Computed values

| Compound | Symmetry | Case | Theory | Remark | Result | measured |
|---|---|---|---|---|---|---|
| cubic elpasolite Cs2KMnF6 | - | - | revTPSS | - | mean atomic volume 19.0 Å^3/atom | - |
| tetragonal K2ZnSn2Se6 | P4/ncc, #130 | - | DFT (PBE) | - | calculated energy band gap 1.55 eV | K2ZnSn2Se6 (tetragonal): band gap 1.71 eV |
| monoclinic Cu2SnS3 | Cc, #9 | - | SCAN | - | lattice parameter a 6.628 Å; b 11.483 Å; unit cell dimension c 6.649 Å; ∠(a, c) 109.61 deg | a = 6.653, b = 11.537, c = 6.665 Å (single crystal, single-crystal X-ray diffraction, on the paper's own axes) |
| 1T-SnS2 | - | - | OFR2 | - | elastic stiffness constant C33 17.2 GPa; elastic stiffness constant C44 6.1 GPa; elastic stiffness constant C66 46.3 GPa | C33 39 GPa (2H (also labelled 1T), trigonal berndtite, single crystal, 295 K, rho*v_L^2 from time-domain Brillouin scattering velocity) |
| zinc blende ZnS | - | - | BLYP | - | formation enthalpy -0.88 eV atom⁻¹ | formation enthalpy -206.1 kJ/mol |
| Tl2SeO4 | Pnma | - | DFT (PBEsol) | it relaxed far from the starting structure | lattice parameter a 7.870 Å; b 5.796 Å; unit cell dimension c 11.378 Å | a = 7.939, b = 6.084, c = 10.965 Å (diffraction, on the paper's own axes) |
| monoclinic NiSO4·H2O | C2/c, #15 | - | DFT (PBEsol) | - | formation enthalpy -1.21 eV atom⁻¹ | - |
| 2H-MoSe2 | P63/mmc, #194 | - | HSE06+D3 | - | calculated minimum direct energy gap 2.01 eV | smallest direct gap 1.69 eV (2H, single crystal, 77 K, A exciton series limit, E perpendicular to c, exciton absorption series) |
| orthorhombic ErFeO3 | Pnma, #62 | - | PBE0 | 4f moments left out | local spin moment on Fe 3.98 Bohr magnetons | ordered moment 4.62 μB (for Fe, 43 K, neutron powder diffraction) |
| C15 Laves phase TaV2 | - | - | AM05 | - | mean atomic volume 14.6 Å^3/atom | volume 15.29 Å³/atom (diffraction) |
| NaV2O4 | C2/c | - | r2SCAN meta-GGA | - | calculated minimum direct energy gap 0.31 eV | - |
| orthorhombic K4Nb2S11 | Pca21, #29 | - | HSEsol | - | calculated energy band gap 2.25 eV | - |
| orthorhombic Cr2SiO4 | Fddd, #70 | - | PBE0 | in its own antiferromagnetic order | magnetic moment per atom 0.00 μ_B/atom | - |
| rock-salt BaTe | Fm-3m | on the r2SCAN+rVV10 structure | r²SCANh | - | calculated minimum direct energy gap 2.83 eV | - |
| 1T-FeI2 | - | on the r2SCAN+U+rVV10 structure | r²SCAN0 | - | calculated energy band gap 3.73 eV | - |
| α-ZrW2O8 | - | - | revPBE+D3 | D3 may have made this false | elastic stiffness constant C33 131 GPa; elastic stiffness constant C44 25.1 GPa; elastic stiffness constant C66 25.1 GPa | C44 26.2 GPa (alpha, cubic, single crystal, 300 K, pulse-echo ultrasound) |
| orthorhombic BiPS4 | Ibca, #73 | - | HSE06 hybrid DFT | - | formation enthalpy -0.34 eV atom⁻¹ | - |
| CoGa2O4 | Imma | - | r²SCAN+rVV10 | - | lattice parameter a 5.755 Å; b 5.911 Å; unit cell dimension c 8.344 Å | - |
| triclinic Rb2In2(Te4O10)(TeO3)2 | P-1, #2 | on the r2SCAN structure | PBE0 | - | calculated energy band gap 5.05 eV | - |
| MnIrSn | F-43m | - | PBE+D3 | - | lattice parameter a 6.086 Å | a = 6.182 Å (diffraction) |
| antifluorite Na2Se | Fm-3m, #225 | - | DFT-LDA | - | mean atomic volume 24.4 Å^3/atom | volume 26.31 Å³/atom (diffraction) |
| cubic GdB6 | Pm-3m, #221 | - | AM05 | - | local spin moment on Gd 6.77 Bohr magnetons | ordered moment 6.9 μB (for Gd, neutron diffraction) |
| marcasite FeTe2 | Pnnm, #58 | - | revTPSS | - | formation enthalpy -0.20 eV atom⁻¹ | formation enthalpy -17.2 kcal/mol (298 K) |
| perovskite NaMnF3 | - | - | r²SCAN+U | - | local spin moment on Mn 4.25 Bohr magnetons | - |
| L21 Co2FeGa | - | - | DFT (PBE) | - | lattice parameter a 5.722 Å | a = 5.737 Å (L2_1) |
| hexagonal Hg3AsS4Cl | P63mc, #186 | - | HSEsol | - | lattice parameter a 7.420 Å; unit cell dimension c 9.101 Å | a = 7.45, c = 9.022 Å (single crystal, 293 K, single-crystal X-ray diffraction) |
| tetragonal LaAgSb2 | P4/nmm, #129 | - | r2SCAN meta-GGA | - | atomization energy per atom 3.82 eV atom⁻¹ | - |
| PbHfO3 | Pbam | - | RPBE | - | mean atomic volume 14.9 Å^3/atom | volume 14.10 Å³/atom (100 K, diffraction) |
| Cr3Si | Pm-3n | - | vdW-DF-cx | - | formation enthalpy -0.37 eV atom⁻¹ | formation enthalpy -30 kcal/mol, or -0.325 eV/atom (298 K) |
| wulfenite (PbMoO4) | I41/a | - | vdW-DF2 | - | formation enthalpy -2.18 eV atom⁻¹ | formation enthalpy -1.817 eV/atom (wulfenite, 298.15 K) |
| orthorhombic RbCuZrSe3 | Cmcm, #63 | - | HSEsol | - | mean atomic volume 24.7 Å^3/atom | - |
| rhombohedral CdCl2 | R-3m, #166 | - | optB86b-vdW | - | lattice parameter a 3.842 Å; unit cell dimension c 17.514 Å | a = 3.845, c = 17.457 Å (CdCl2 type) |